Simulation summary

Al<sub>2</sub>B<sub>3</sub>As<sub>3</sub>Sb<sub>2</sub> (Imm2) by DFT-r2SCAN => heat of formation 0.1 eV atom⁻¹
Co<sub>3</sub>NiGe<sub>3</sub>Si (R3), (10-10) plane strained biaxially by -2.4%, remaining dimensions unchanged by HSE12s => mean density of states in a window of roughly ±0.2 eV centred on E<sub>F</sub> 0.255 states/eV per atom, energy difference ΔE with respect to the unstrained lattice 19.17 meV atom⁻¹, average in-plane normal stress (+ tensile, − compressive) -12.07 GPa
intermetallic MgHf<sub>3</sub>Pt<sub>2</sub> (P4/mmm) by DFT-r2SCAN => K<sub>0</sub> 141 GPa
Föppl-structure LiO, +1.5% [1-100] uniaxial strain, lateral dimensions fixed by DD-r²SCANH => theoretical E<sub>g</sub> 6.6 eV; vs expt.: unstrained LiO (P63/mmc): optical gap 3.0 eV (powder, 295 K, UV/Vis diffuse reflectance)
Cd<sub>2</sub>GeO<sub>4</sub> (I-42d) by DFT-PBEsol => elastic stiffness c13 65.32 GPa, elastic stiffness c33 103.7 GPa, elastic stiffness c44 33.38 GPa, Voigt-Reuss-Hill Poisson ratio ν<sub>VRH</sub> 0.397, speed of sound (longitudinal, polycrystalline) 4.121 km s⁻¹, transverse wave speed c<sub>T</sub> in a polycrystalline solid 1.705 km s⁻¹
Al<sub>3</sub>In<sub>2</sub>AsP<sub>4</sub> (R3m), -1.6% (0001) biaxial strain by DFT-HSE06 => theoretical direct gap E<sub>g</sub>,dir 1.856 eV, orientationally averaged effective hole mass (harmonic average) 0.288 m₀, energy difference ΔE with respect to the unstrained lattice 6.323 meV atom⁻¹, average in-plane normal stress (+ tensile, − compressive) -2.814 GPa
La<sub>2</sub>NiHfO<sub>6</sub> (lanthanum nickel hafnium oxide) (R-3) by r²SCAN+rVV10 (remark: not the ground state; doubtful: it includes the strain energy of another functional's geometry) => heat of formation -3.3 eV atom⁻¹
intermetallic Ru<sub>2</sub>CoNiAl<sub>4</sub> (P4/mmm) by OFR2 => cell volume per atom 12 Å³ per atom
intermetallic Ba<sub>2</sub>AuIn<sub>7</sub> (P-4m2) by PET-OMAD-S (machine-learned potential) => cell volume per atom 28 Å³ per atom
intermetallic HfZrNb<sub>2</sub>Ga<sub>2</sub> (P4/nmm) by DFT-r2SCAN => ρ<sub>calc</sub> 8.845 g/cc, nearest-neighbor distance averaged over all atoms 2.769 Å, lattice parameter a 3.845 Å, lattice constant c 15.11 Å
InSb3S2Te4 (Pm), +1% biaxial strain in the (001) plane by rev-vdW-DF2 => energy difference ΔE with respect to the unstrained lattice 1.089 meV atom⁻¹, average in-plane normal stress (+ tensile, − compressive) 0.589 GPa
intermetallic Cu<sub>3</sub>FePdNi<sub>3</sub> (P4mm) by EAM (force field) => G<sub>VRH</sub> 56.36 GPa, polycrystalline Young's modulus (Hill) 148.6 GPa, elastic stiffness c11 230.5 GPa, elastic stiffness c12 57.64 GPa, elastic stiffness c13 117.9 GPa, elastic stiffness c33 178.8 GPa